First-principles data

[PET-OMAD-S (machine-learned potential)] Ba2Ge in Pnma: average volume per atom = 36.8 Å³/atom [experiment: volume = 38.42 Å³/atom (diffraction)]